| Compound | Symmetry | Case | Theory | Remark | Result | measured |
|---|---|---|---|---|---|---|
| hexagonal Ti₄In₃ | P6/mmm, hexagonal | - | r2SCAN meta-GGA | - | mean atomic volume 19 A^3/atom | - |
| trigonal Ta₃TiVN₅ | P3m1, trigonal | - | DFT-LDA | - | density of states within about 0.2 eV of the Fermi energy 0.306 states/eV per atom | - |
| tetragonal AlP | P4₂/mnm, tetragonal | - | r2SCAN meta-GGA | - | calculated density 2.247 g/cc; ⟨d_NN⟩ 2.352 Å; a 6.634 Å; unit-cell edge length c 3.894 Å; avg. NN distance at the P site (4 neighbors) 2.369 Å | AlP (zincblende, F-43m): density 2.38 g/cm³ |
| tetragonal Cd₂MgS₂Te | I4̄m2, tetragonal | - | HSE06 hybrid DFT | - | mean atomic volume 27 A^3/atom | - |
| SrCa2SSe2 | Immm | - | GW (G0W0@r2SCAN) | - | theoretical smallest direct gap 4.462 eV | - |
| CaPtAu2 | P4/mmm | - | DFT (PBEsol) | - | density of states within about 0.2 eV of the Fermi energy 0.157 states/eV per atom; average band velocity magnitude at E_F 8.014 10⁵ m/s; G_Hill 46.03 GPa; Young's modulus E in the Hill approximation 123.4 GPa; second-order elastic constant C11 183.4 GPa; second-order elastic constant C12 92.51 GPa | - |
| trigonal TiTa₂W₃ | P3̄m1, trigonal | - | DFT (PBEsol) | - | density of states within about 0.2 eV of the Fermi energy 1.042 states/eV per atom; G_Hill 76.69 GPa; Young's modulus E in the Hill approximation 208.2 GPa; second-order elastic constant C11 342.0 GPa; second-order elastic constant C12 186.9 GPa; second-order elastic constant C13 197.6 GPa | - |
| La2Ge2Te | R-3m | - | DFT (PBEsol) | - | lowest ω_opt(Γ) (< 0 if imaginary) 91.51 1/cm | - |
| A15 Nb₃Pt | - | - | DFT (PBEsol) | - | density of states within about 0.2 eV of the Fermi energy 1.269 states/eV per atom | - |
| tetragonal BeO | P4₂/mnm, tetragonal | +2% biaxial strain in the (110) plane, other dimensions held | GW (G0W0@r2SCAN) | - | theoretical smallest direct gap 9.924 eV | unstrained BeO (wurtzite, P63mc): band gap 10.6 eV |
| tetragonal ordered Si₀.₅Ge₀.₅C | P4̄m2, tetragonal | - | HSE06 hybrid DFT | - | theoretical E_gap 2.3 eV | - |
| triclinic As₅P₃ | P1, triclinic | - | r2SCAN+D4+SOC | doubtful: it includes the strain energy of another functional's geometry | alloy formation energy referenced to the Cmce phases of phosphorus and arsenic 35.90 meV atom⁻¹ | - |